DFT results

Within the Hubbard-I limit (on PBEsol, with multiplets scaled to measurement), the ytterbium bismuth oxide YbBiO4 in P2/c is found to have an energy to transfer an electron from the filled bands into the 4f shell of 4.2 eV and a lanthanide valence in the Hubbard-I approximation of 3.

Within r2SCANh, the lithium lutetium tungsten oxide LiLuW2O8 in C2 is found to have a computed smallest valence-to-conduction band separation at the same k-point of 5.03 eV, a computed energy gap including spin-orbit interaction of 5.00 eV, a ρ_calc of 7.96 g cm⁻³ and a decomposition energy (negative if stable) of 34 meV atom⁻¹.

Within r2SCAN+rVV10, the lithium thallium copper telluride LiTl2CuTe2 in Pmn2_1 is found to have a ρ_calc of 8.04 g cm⁻³ and a cohesion energy of 3.02 eV per atom.

Ag2AcBS4 in I-42m was studied in DD-RSH-CAM with spin-orbit coupling, where its computed DD-RSH-CAM minimum direct gap minus fundamental gap equals 0.00 eV.

Cs3Sb (caesium antimonide) in P6_3/mmc was studied in HSE06+D3, where its volume per atom equals 45.5 A^3/atom.

Cs3Ag3C16Cl6 in Pm was studied in r2SCAN+rVV10, where its formation energy from the elements equals -0.60 eV per atom.

the rhodium vanadium antimonide Rh2VSb in I4/mmm was studied in r2SCAN, where its magnetic moment per atom equals 0.00 μB per atom.

Within r2SCAN+rVV10, CrSI in Pmmn (remark: the magnetic order is undecided) is found to have a maximum local moment m_max of 2.80 μB, a saturation magnetisation μ_0M_s of 0.46 T and an E(lowest non-FM order) − E(FM) of 0.0 meV per magnetic atom.

Within HSEsol, SrH (strontium monohydride) in P-3m1 is found to have a magnetic moment per atom of 0.00 μB per atom.

Within HSE06, the yttrium actinium gallium oxide YAc2GaO6 in R-3 is found to have a computed smallest valence-to-conduction band separation at the same k-point of 6.12 eV and a ρ_calc of 8.41 g cm⁻³.

Within r2SCAN, IrO2F2 in I41md is found to have a formation energy from the elements of -0.92 eV per atom.

Within PBE, the praseodymium aluminum silicide PrAlSi in I4_1md (non-spin-polarized) is found to have a shear modulus of 60 GPa and a Young's modulus (Y) of 144 GPa.

Within PBE, the calcium iron silicide CaFeSi in P4/nmm is found to have a formation energy from the elements of -0.41 eV per atom.

Within HSE06, the rubidium barium thorium arsenide RbBa2ThAs3 in Cc is found to have a computed smallest valence-to-conduction band separation at the same k-point of 1.19 eV.

Within r2SCAN+rVV10 fit to orders, mean field, Tl2CrBr4 in Cmce is found to have a TC^MFA (total-energy mapping) of 717 K.

Within r2SCAN, Gd2AuO3F in P3m1 is found to have a formation energy from the elements of -3.06 eV per atom.

the rubidium barium lutetium fluoride RbBaLuF6 in P-6 was studied in HSE06, where its computed smallest valence-to-conduction band separation at the same k-point equals 8.76 eV.

Co6OF11 in Amm2 was studied in the filling of voids (a learned potential's choice of filling), where its lithium uptake in atoms per formula unit equals 1.

Within r2SCAN+rVV10, CsBa2BrCl4 in I4/mcm is found to have a volume per atom of 33.7 A^3/atom.

Ni5SnSi4 in Cmc21 was studied in r2SCAN, where its formation energy from the elements equals -0.41 eV per atom.

Within HSE06, the iron fluoride Fe3F8 in C2/m is found to have an Eg^HSE06 of 0.91 eV.

GeS2Br6F6 in P-1 was studied in r2SCAN+D4, where its formation energy from the elements equals -1.11 eV per atom.

LaZrO2N in P2_12_12_1 was studied in HSE06+D3, where its computed band gap equals 3.57 eV. Experimentally, LaZrO2N (Pnma) has a band gap of 2.8 eV.

ScMg2Ni6B2P in R-3m was studied in r2SCAN, where its magnetic moment per atom equals 0.00 μB per atom.